Computed values

When GaAlN2 (P3m1) (+1% [0001] uniaxial strain) is calculated with GGA-PBEsol, the strain energy Es is 1.121 meV/atom and the uniaxial stress (tension positive) is 3.420 GPa.
When Cr3Ge (Pm-3n) (+2% (001) biaxial strain, out-of-plane dimension fixed) is calculated with PET-OMAD-S (machine-learned potential), the strain energy Es is 15.42 meV/atom and the average in-plane normal stress (+ tensile, − compressive) is 10.19 GPa.
We ran LDA on SiTi (I-4m2) and found that its volume per atom is 15.0 Å³ per atom.
When Rb2Mg2SbBi (P4mm) (-1% [001] uniaxial strain) is calculated with GW (G0W0@PBE), the calculated minimum direct energy gap is 1.066 eV.
We ran PET-OMAD-S (machine-learned potential) on Pt2Pb7Sn (Cm) and found that its Hill-averaged shear modulus GH is 15.51 GPa and its polycrystalline Young's modulus (Hill) is 41.93 GPa.
When BaSrIrO4 (I4mm) (+2.4% equibiaxial strain in (001)) is calculated with r²SCAN, the calculated E_gap is 0.00 eV.
When Ga2B2N3P (Pmm2) is calculated with vdW-DF-C09, the calculated E_gap is 0.00 eV.
We ran rSCAN on Ba2SrHfTi2O9 (Cmmm) and found that its calculated minimum direct energy gap is 2.668 eV.
When MnCoB (Pnma) (with the lattice vectors of MnCoP) is calculated with GGA-PBEsol, the net spin moment is 1.14 Bohr magnetons per atom.
We ran LDA on TiGa3 (Pm-3m) and found that its DOS near EF (about ±0.2 eV) is 0.569 states/eV per atom.
When a nanosheet of AsI3 (strained +2% along both in-plane axes) is calculated with GGA-PBEsol, the electron affinity is 4.02 eV.
When Si2GeSn (P-4m2) (+1% equibiaxial strain in (001)) is calculated with revPBE (remark: doubtful: the gap is so narrow that the bands may be crossed or inverted), the calculated E_gap is 0.11 eV.
When Ag2InVF7 (Imma) is calculated with PBE+U, the lattice parameter a is 7.744 Å, the length of lattice vector b is 10.98 Å and the length of lattice vector c is 8.046 Å.
When MgCdSn2O6 (R3) (+3% [0001] uniaxial strain) is calculated with GGA-PBEsol, the calculated E_gap is 1.68 eV.
When Ge (Ia-3) (+3% equibiaxial strain in (110)) is calculated with MS2, the DOS near EF (about ±0.2 eV) is 0.143 states/eV per atom.
When a sheet of CrPS4 is calculated with LDA, the electron affinity is 5.32 eV.
When cubic Li2S (+3.6% (110) biaxial strain, out-of-plane dimension fixed) is calculated with r²SCAN, the strain energy Es is 11.56 meV/atom and the average in-plane normal stress (+ tensile, − compressive) is 3.266 GPa.
When Ga2PSb (P-4m2) (with the lattice vectors of In2PSb) is calculated with MACE-MPA-0+D3(BJ) (machine-learned potential) (remark: without LO-TO splitting), the highest Γ-point phonon frequency is 259 1/cm.
When antifluorite K2O (Fm-3m) is calculated with GGA-PBE, the volume per atom is 22.6 Å³ per atom. Experimentally, K2O (Fm-3m) has a volume of 22.22 Å³/atom (diffraction).
We ran LDA on a nanosheet of CdWMoO6 and found that its DOS near EF (about ±0.2 eV) is 0.411 states/eV per atom.
When AlB5As6 (Amm2) is calculated with rev-vdW-DF2, the volume per atom is 19.4 Å³ per atom.
When Cd2SeTe (Cm) is calculated with PET-OMAD-S (machine-learned potential), the volume per atom is 31.1 Å³ per atom.
We ran LDA on 3R-MoSSe (R3m) (+2% uniaxial strain along [11-20]) and found that its hole effective mass mh* harmonically averaged over directions is 0.714 m_0.
We ran PET-OMat-S (machine-learned potential) on CdZn5S6 (P3m1) (+2% equibiaxial strain in (0001)) and found that its strain energy Es is 6.591 meV/atom and its average in-plane normal stress (+ tensile, − compressive) is 2.425 GPa.
When PdCrO3 (C2/c) is calculated with PBE+U, the largest local magnetic moment (spin contribution) is 2.970 μ_B.
When HfSi3O8 (C2) (-1.6% uniaxial strain along [001]) is calculated with WC, the conduction-band effective mass is 0.66 m_0.
We ran HSE on beta-quartz SiO2 and found that its calculated minimum direct energy gap is 7.641 eV. Experiment gives SiO2 (P42/mnm) an optical gap of 8.75 eV (single crystal, 290 K, optical absorption threshold).
When Pb2GeGa5 (P3m1) is calculated with PET-MAD-S 1.6 (machine-learned potential), the K0 is 49 GPa.
We ran r²SCAN on Sc2LaAlO6 (R3) and found that its calculated E_gap is 4.85 eV.
When Ga8Se5S3 (P3m1) is calculated with PET-OMat-S+D3(BJ) (machine-learned potential), the formation energy is -0.61 eV per atom.
When TiSiN2O (Cc) (-1% [001] uniaxial strain) is calculated with GGA-PBEsol, the lattice parameter a is 9.558 Å, the length of lattice vector b is 5.829 Å, the length of lattice vector c is 5.035 Å, the density is 2.841 g cm⁻³, the mean nearest-neighbour distance is 1.709 Å and the distance from titanium to the closest atom in its first coordination shell is 1.811 Å.
We ran rSCAN on B2NAs (P-4m2) (+1% (110) biaxial strain, out-of-plane dimension fixed) and found that its calculated E_gap is 0.16 eV.